{"formula": "AlB2-type zirconium boride", "sg": "P6/mmm, no. 191", "xc": "LDA", "density of states N(E) averaged over approximately EF ± 0.2 eV [states/eV per atom]": 0.102}
{"formula": "CsMn2P2", "sg": "I4/mmm, no. 139", "case": "AFM stacking of FM (001) layers", "xc": "LDA", "density of states N(E) averaged over approximately EF ± 0.4 eV [states/eV per atom]": 0.646, "largest local magnetic moment (spin contribution) [Bohr magnetons]": 1.989, "measured": "CsMn2P2 (I4/mmm): ordered moment = 2.94 μB (for Mn, 3.5 K, neutron powder diffraction)"}
{"formula": "Pt2CoNiSi4", "sg": "Pm, no. 6", "xc": "MACE-MPA-0 (machine-learned potential)", "lowest Γ-point phonon frequency excluding acoustic modes (imaginary reported as negative) [cm⁻¹]": 68.18}
{"formula": "cesium hexabromoselenate(IV)", "sg": "Fm-3m, no. 225", "case": "biaxially strained by +0.5% in the (001) plane", "xc": "PET-OMat-S (machine-learned potential)", "average volume per atom [Å³/atom]": 38.9}
{"formula": "fluorite MgF2", "sg": "Fm-3m", "xc": "PET-OMAD-S (machine-learned potential)", "average volume per atom [Å³/atom]": 10.0, "measured": "MgF2 (P42/mnm): volume = 10.73 Å³/atom (diffraction)"}
{"formula": "magnesium monosulfide", "sg": "P63mc, no. 186", "xc": "PBE0@PBE", "calculated smallest direct gap [eV]": 5.223}
{"formula": "α-alane (aluminum trihydride)", "case": "biaxially strained by -0.8% in the (0001) plane", "xc": "r2SCAN", "calculated energy band gap [eV]": 3.14, "measured": "unstrained AlH3 (R-3c): optical gap = 3.72 eV (powder, UV-vis diffuse reflectance absorption edge)"}
{"formula": "ordered Ta0.5Nb0.5C", "sg": "P-6m2, no. 187", "case": "biaxially strained by +2.4% in the (11-20) plane", "xc": "PBE", "strain along the (11-20) plane normal [%]": -1.413}
{"formula": "Ge5S4Se6", "sg": "P-3m1", "xc": "rev-vdW-DF2", "density of states N(E) averaged over approximately EF ± 0.4 eV [states/eV per atom]": 0.255}
{"formula": "ordered YSc0.5In0.5N2", "sg": "R3m, no. 160", "xc": "r2SCAN", "enthalpy of formation [eV per atom]": -1.48}
{"formula": "copper aluminium ditelluride", "sg": "P3m1, no. 156", "xc": "PET-OMAD-S (machine-learned potential)", "average volume per atom [Å³/atom]": 27.1}
{"formula": "yttrium orthoniobate", "sg": "P2/c, no. 13", "case": "biaxially strained by +2% in the (010) plane", "xc": "r2SCAN", "calculated smallest direct gap [eV]": 4.134, "measured": "unstrained YNbO4 (monoclinic fergusonite, C2/c): band gap = 4.55 eV (powder, UV-vis diffuse reflectance)"}